NbRu2Al in Fm-3m (+0.8% uniaxial strain along [001]) was studied in DFT-LDA, where its average DOS within approximately ±0.2 eV of the Fermi level equals 0.088 states/eV per atom, its strain energy E_s equals 0.969 meV/atom and its uniaxial stress (+ tensile, − compressive) equals 2.683 GPa. Within DFT (r2SCAN), Al3Zr in P4/mmm, #123 (fixed Mg3Zr cell) is found to have an average DOS within approximately ±0.2 eV of the Fermi level of 0.748 states/eV per atom, a mean carrier speed at the Fermi energy of 4.415 10⁵ m/s, a Drude plasma energy ħω_p averaged over directions of 5.167 eV, an in-plane Drude plasma frequency of 4.981 eV, a bare c-axis plasma frequency ω_p,c of 5.518 eV and a product of resistivity and electron mean free path, averaged over directions of 11.48 10⁻¹⁶ Ω m². TiAl3-type Pt3V (under biaxial strain of +2% in the (100) plane) was studied in DFT (r2SCAN), where its average DOS within approximately ±0.2 eV of the Fermi level equals 0.760 states/eV per atom, its mean carrier speed at the Fermi energy equals 4.015 10⁵ m/s, its spin polarization near the Fermi level equals 42.28 %, its maximum atom-resolved spin moment equals 1.349 Bohr magnetons, its strain energy E_s equals 11.80 meV/atom and its average in-plane normal stress (+ tensile, − compressive) equals 6.103 GPa. Experimentally, unstrained Pt3V (phase not stated) has an ordered moment of 1 μB (for V, 1.7 K, atomically ordered). Within DFT (r2SCAN), Ni2ReTi3 in P4/mmm, #123 (-1.5% axial strain in the [100] direction) is found to have an average DOS within approximately ±0.2 eV of the Fermi level of 0.998 states/eV per atom, a strain energy E_s of 1.742 meV/atom and a uniaxial stress (+ tensile, − compressive) of -2.992 GPa. Within HLE17, CdGe2P4Sn in I-4, #82 is found to have an average DOS within approximately ±0.2 eV of the Fermi level of 0.289 states/eV per atom. Within PBEsol+SOC, Ag3Pd in I4/mmm, #139 (fixed Ag3Cu cell) is found to have an average DOS within approximately ±0.2 eV of the Fermi level of 0.298 states/eV per atom. Within r2SCAN+D3(BJ), HfZrSe2Te2 in C2/m (-0.8% biaxial strain in the (100) plane) is found to have an average DOS within approximately ±0.2 eV of the Fermi level of 0.104 states/eV per atom, a strain energy E_s of 1.323 meV/atom and an average in-plane normal stress (+ tensile, − compressive) of -0.883 GPa. Al4AsP3 in R-3m, #166 was studied in r2SCAN+rVV10, where its average DOS within approximately ±0.2 eV of the Fermi level equals 0.246 states/eV per atom. NbW2MoB4 in Amm2 was studied in DFT (PBEsol), where its average DOS within approximately ±0.2 eV of the Fermi level equals 0.353 states/eV per atom, its Voigt–Reuss–Hill shear modulus equals 210.9 GPa, its E_Hill equals 521.6 GPa, its ν_VRH equals 0.237, its aggregate compressional wave velocity V_P equals 7.162 km s⁻¹ and its transverse sound velocity v_t of the polycrystalline aggregate equals 4.206 km s⁻¹. Within DFT (r2SCAN), In4K in I4/mmm, #139 is found to have an average DOS within approximately ±0.2 eV of the Fermi level of 0.264 states/eV per atom, a Drude plasma energy ħω_p averaged over directions of 4.628 eV, an in-plane Drude plasma frequency of 5.356 eV, a bare c-axis plasma frequency ω_p,c of 2.622 eV, a product of resistivity and electron mean free path, averaged over directions of 24.02 10⁻¹⁶ Ω m² and a basal-plane resistivity scaling figure of merit (ρ_0λ) of 18.14 10⁻¹⁶ Ω m². Within DFT-LDA, C2GeSi3 in I-4m2, #119 ((100) biaxial strain, ε_∥ = +3%, ε_⊥ = 0) is found to have an average DOS within approximately ±0.2 eV of the Fermi level of 0.168 states/eV per atom. AsGa3NP in P3m1, #156 was studied in rev-vdW-DF2, where its average DOS within approximately ±0.2 eV of the Fermi level equals 0.091 states/eV per atom. AgPdZn3 in C2/c, #15 was studied in r2SCAN+rVV10, where its average DOS within approximately ±0.2 eV of the Fermi level equals 0.268 states/eV per atom. AuPd2Zn in I4/mmm, #139 was studied in hybrid DFT (HSE06), where its average DOS within approximately ±0.2 eV of the Fermi level equals 0.196 states/eV per atom and its mean carrier speed at the Fermi energy equals 11.55 10⁵ m/s. GeS3SnTe in P3m1, #156 (under biaxial strain of -1.5% in the (0001) plane) was studied in rev-vdW-DF2, where its average DOS within approximately ±0.2 eV of the Fermi level equals 0.509 states/eV per atom and its average in-plane normal stress (+ tensile, − compressive) equals -0.938 GPa. Within DFT-LDA, InMgRh2 in Fm-3m, #225 is found to have an average DOS within approximately ±0.2 eV of the Fermi level of 0.322 states/eV per atom and a mean carrier speed at the Fermi energy of 7.057 10⁵ m/s. CGeSi8 in R3m, #160 (under biaxial strain of +0.5% in the (10-10) plane) was studied in TM, where its average DOS within approximately ±0.2 eV of the Fermi level equals 0.072 states/eV per atom. Within DFT (r2SCAN), CaMgLaAg in P4mm is found to have an average DOS within approximately ±0.2 eV of the Fermi level of 0.811 states/eV per atom, a Drude plasma energy ħω_p averaged over directions of 3.494 eV, an in-plane Drude plasma frequency of 3.916 eV, a bare c-axis plasma frequency ω_p,c of 2.442 eV, a product of resistivity and electron mean free path, averaged over directions of 17.60 10⁻¹⁶ Ω m² and a basal-plane resistivity scaling figure of merit (ρ_0λ) of 13.85 10⁻¹⁶ Ω m². CoMn in Pm-3m, #221 was studied in v2-sregTM, where its average DOS within approximately ±0.2 eV of the Fermi level equals 0.789 states/eV per atom, its mean carrier speed at the Fermi energy equals 3.492 10⁵ m/s, its spin polarization near the Fermi level equals 85.19 % and its maximum atom-resolved spin moment equals 2.887 Bohr magnetons. Within DFT-LDA, 1T-CoTe2 is found to have an average DOS within approximately ±0.2 eV of the Fermi level of 0.487 states/eV per atom. Within r2SCAN+SOC, γ'-CMo in P6_3/mmc, #194 is found to have an average DOS within approximately ±0.2 eV of the Fermi level of 0.332 states/eV per atom. Within DFT-LDA, half-Heusler CoNbSb in F-43m, #216 (fixed CoZnSb cell) is found to have an average DOS within approximately ±0.2 eV of the Fermi level of 1.351 states/eV per atom, a mean carrier speed at the Fermi energy of 2.347 10⁵ m/s and a maximum atom-resolved spin moment of 0.000 Bohr magnetons. AgGaTe2 in P3m1 (on the lattice of InGaTe2) was studied in rVV10, where its average DOS within approximately ±0.2 eV of the Fermi level equals 0.862 states/eV per atom. ThCr2Si2-type Co2LaP2 in I4/mmm, #139 (6 GPa) was studied in AM05 (remark: doubtful: it relaxed to a cell whose proportions differ from the given one's by over 8%), where its average DOS within approximately ±0.2 eV of the Fermi level equals 0.536 states/eV per atom, its spin polarization near the Fermi level equals -3.29 % and its maximum atom-resolved spin moment equals 0.664 Bohr magnetons. In experiments on Co2LaP2 (tetragonal ThCr2Si2-type, I4/mmm) at ambient pressure, the ordered moment is 0.44 μB (for Co, neutron powder diffraction).